Within r²SCAN, neutral Zn_Se (site 2 of 3) in Zn2SSe in P1 (supercell of 36 atoms) is found to have a largest on-site spin moment of 0.246 Bohr magnetons.
Gd_Ta (site 2 of 2) in 4Hb-tantalum disulfide (25% Gd doping) was studied in HSEsol, where its largest on-site spin moment equals 7.006 Bohr magnetons.
Within GGA-PBEsol, HgCoC4N4Se4 in P1 is found to have a largest on-site spin moment of 2.250 Bohr magnetons.
Within rev-vdW-DF2, an atomically thin sheet of MgNi3F8 in R-3m (1 layer thick) is found to have a largest on-site spin moment of 1.663 Bohr magnetons.
Within r²SCAN, Zr_Ca in calcium fluoride in Fm-3m (1 in every 8 substituted) (remark: doubtful) is found to have a largest on-site spin moment of 1.127 Bohr magnetons.
Measurements on CaMn2Bi2 (P-3m1) find an ordered moment of 3.85 μB (trigonal CaAl2Si2-type, for Mn, neutron diffraction). CaMn2Bi2 in P-3m1 was studied in GGA-PBEsol, where its largest on-site spin moment equals 3.921 Bohr magnetons.
LiBa4Ru3O12 in Im-3m was studied in HSE (remark: not the ground state; doubtful: a missing or small moment may come from starting with too little spin, or none), where its largest on-site spin moment equals 0.450 Bohr magnetons.
The (001) facet of NiBi2O6 in P42/mnm (19.5 Å slab) was studied in LDA (remark: doubtful), where its largest on-site spin moment equals 0.485 Bohr magnetons.